Within DFT (PBEsol), SiC in #194 is found to have a cell volume per atom of 8 Å³/atom. Measurements on SiC (R3m) find a volume of 10.33 Å³/atom (diffraction).
Within GFN1-xTB (tight binding), TiO$_2$(B) in #12 (ε_[010] = +2.4%, uniaxial) is found to have a cell volume per atom of 11 Å³/atom. In the lab, unstrained TiO2 (P42/mnm) shows a volume of 10.41 Å³/atom (diffraction).
Within DFT (PBEsol), AlB$_2$P$_2$As in #44 (ε_[010] = -1%, uniaxial) is found to have a cell volume per atom of 15 Å³/atom.
Within MACE-MPA-0 (machine-learned potential), SnSiGe$_2$ in #156 is found to have a cell volume per atom of 25 Å³/atom.
Within PBE+D3(BJ), AlB$_3$N$_3$P in #156 is found to have a cell volume per atom of 11 Å³/atom.
Within DFT (PBE), cubic perovskite CsPbBr$_3$ ((111) biaxial strain, ε = -1%) is found to have a cell volume per atom of 43 Å³/atom. Experimentally, unstrained CsPbBr3 (Pm-3m) has a volume of 40.45 Å³/atom (diffraction).
Within PBE+D3(BJ), Nb2Se3Te in P3m1 (-2% biaxial strain in the (0001) plane) is found to have a cell volume per atom of 21 Å³/atom.
Cu$_2$LiScF$_6$ in #225 (6 GPa) was studied in r2SCAN meta-GGA, where its cell volume per atom equals 11 Å³/atom.
Si3CSn2 in P3m1 (+1.5% biaxial strain in the (0001) plane) was studied in r2SCAN meta-GGA, where its cell volume per atom equals 21 Å³/atom.
HfTi$_3$O$_8$ in #71 was studied in DFT (PBEsol), where its cell volume per atom equals 11 Å³/atom.
Within DFT (PBEsol), Pb$_3$CdSn$_2$S$_6$ in #65 ((100) biaxial strain, ε = -1.5%) is found to have a cell volume per atom of 24 Å³/atom.
HfNb2CN2 in P3m1 was studied in DFT (PBEsol), where its cell volume per atom equals 11 Å³/atom.
Cs$_2$MoCl$_3$Br$_3$ in #160 was studied in PET-OMat-S (machine-learned potential), where its cell volume per atom equals 36 Å³/atom.
Within PET-OMat-S (machine-learned potential), CuRh2O4 in Fd-3m (-1.5% uniaxial strain along [110]) is found to have a cell volume per atom of 11 Å³/atom. Measurements on unstrained CuRh2O4 (I41/amd) find a volume of 10.76 Å³/atom (295 K, diffraction).
Within r2SCAN meta-GGA, Ga3Al2As5 in R3m is found to have a cell volume per atom of 23 Å³/atom.
Mg$_3$Sc$_3$Tl$_2$ in #38 was studied in DFT-LDA, where its cell volume per atom equals 21 Å³/atom.